Computed values

Q: What does SevenNet-l3i5 (machine-learned potential) give for TiTa (100) [P4/nmm] (8.2 Å film)?
A: The surface energy per unit area is 1.77 J/m^2.

Task: estimate the PBEsol result for Ti$_{2}$WRu (110) [P4/mmm] (10.9 Å film).
Answer: surface energy per unit area 2.86 J/m^2

Task: estimate the MVS result for Cl substituting for N in AlN [Fm-3m] (6.25% Cl) (remark: doubtful: the moment doesn't fit the electron count, so bands are partly filled on this k-mesh).
Answer: total magnetization of the cell 1.188 μB and largest single-site spin moment (m$_{max}$) 0.071 μB

Task: estimate the r2SCAN result for In$_{2}$AlF$_{6}$ (010) [C2/m] (3.6 Å film).
Answer: average nearest-neighbour interatomic distance 1.871 Å, slab thickness between the outermost nuclei 2.453 Å and shortest nearest-neighbor distance 1.788 Å

Q: What does r2SCAN give for a gadolinium-on-titanium substitution in antiferrodistortive SrTiO$_{3}$ (1 in 8)?
A: The calculated largest energy gap near the Fermi level is 2.180 eV and the calculated E$_{LUMO}$ − E$_{HOMO}$ is 0.000 eV.
Experiment gives undoped SrTiO3 (perovskite, I4/mcm) a band gap of 3.22 eV (single crystal, 8 K, photoluminescence).

Q: What does PBEsol give for a germanium-on-silicon substitution (site 7 of 10) in Sn$_{2}$Si$_{5}$ [P1] (1 in 20)?
A: The DOS within ~0.4 eV of E$_{F}$ is 0.122 states/eV per atom.

Q: What does PBEsol+DMFT give for Cr$_{3}$As [Pm$\bar{3}$n]?
A: The largest long-lived d-shell local moment in the paramagnetic state is 0.223 μB and the largest instantaneous d-shell magnetic moment is 1.972 μB.

Task: estimate the SevenNet-0 (machine-learned potential) result for WPt$_{3}$Ni [C2/c] (remark: without LO-TO splitting).
Answer: top zone-centre optical mode 165 cm⁻¹

Q: What does HSE06 give for YFeIrSi$_{2}$ (100) [I$\bar{4}$m2] (6.0 Å film)?
A: The magnetization M is 0.57 Bohr magnetons per atom.

Q: What does PBEsol give for a manganese-on-magnesium substitution in trirutile MgTa$_{2}$O$_{6}$ (1 in 4)?
A: The total magnetization of the cell is 5 μB.

Task: estimate the r2SCAN result for a neutral vacancy on the aluminum sublattice (14-fold site) in ScMn$_{4}$Al$_{8}$ [I4/mmm] (26-atom cell).
Answer: DOS within ~0.4 eV of E$_{F}$ 0.552 states/eV per atom, DOS spin polarization near E$_{F}$ -29.11 %, total magnetization of the cell 19.29 μB and largest single-site spin moment (m$_{max}$) 2.755 μB

Q: What does HSE06 give for vacancy-ordered double perovskite Rb$_{2}$ZrCl$_{6}$ (111) (11.7 Å film)?
A: The EA is 2.81 eV.

Q: What does r2SCAN give for a silicon-on-aluminum substitution in MnAl$_{2}$ [Fddd] (25% Si) (remark: doubtful: the cells may differ in a second way, such as a distortion that only some of them made, so their differences needn't come from the stated change)?
A: The DOS within ~0.4 eV of E$_{F}$ is 0.415 states/eV per atom, the DOS spin polarization near E$_{F}$ is -28.68 %, the total magnetization of the cell is 3.86 μB and the largest single-site spin moment (m$_{max}$) is 2.335 μB.

Q: What does PET-OMat-S (machine-learned potential) give for HgAuCu$_{4}$Sb$_{2}$S$_{8}$ [Amm2]?
A: The formation energy per atom is -0.14 eV atom⁻¹.

Q: What does HSE06 give for Ba$_{2}$Sr$_{4}$N$_{3}$H$_{3}$ [C2/m]?
A: The calculated electronic band gap is 2.61 eV.

Q: What does BEEF-vdW give for a neutral vacancy on the lead sublattice (site 2 of 4) in Pb$_{8}$S$_{4}$Se$_{3}$Te [P$\bar{1}$] (32-atom cell, from the pure elements) (remark: doubtful: it includes the strain energy of another functional's geometry)?
A: The ΔE$_{f}$ is 2.13 eV.

Task: estimate the r2SCAN result for KGaSe$_{2}$ (001) [C2/c] (10.7 Å film).
Answer: surface energy per unit area 0.34 J/m^2

Q: What does LDA give for Sc$_{8}$C$_{2}$O (110) [C2/m] (5.6 Å film)?
A: The calculated electronic band gap is 0.00 eV.

Q: What does HSE06 give for a copper-on-manganese substitution in MnBiVO$_{5}$ [P1] (1 in 4)?
A: The a-axis lattice constant is 5.324 Å, the unit-cell edge length b is 7.070 Å, the lattice constant c is 7.022 Å, the avg. dopant–NN distance (6 neighbors) is 2.145 Å and the change in average atomic volume is -0.243 %.

Task: estimate the HSE12 result for Ta$_{3}$Nb$_{8}$ (001) [C2/m] (12.4 Å film).
Answer: calculated electronic band gap 0.00 eV

Task: estimate the r2SCAN result for the (010) surface of Y2RhSi2 [C2/m] (8.3 Å film).
Answer: surface energy per unit area 1.76 J/m^2

Q: What does SCAN give for AlGaP$_{2}$Te$_{4}$Se$_{4}$ [P1]?
A: The electron effective mass is 0.59 m_0.

Q: What does PBEsol give for RbScTe$_{2}$ (11$\bar{2}$0) [P6$_{3}$/mmc] (6.4 Å film)?
A: The EA is 3.26 eV.

Q: What does PET-OMat-S (machine-learned potential) give for VMn$_{2}$As (110) [Fm$\bar{3}$m] (8.0 Å film)?
A: The surface energy per unit area is 1.72 J/m^2.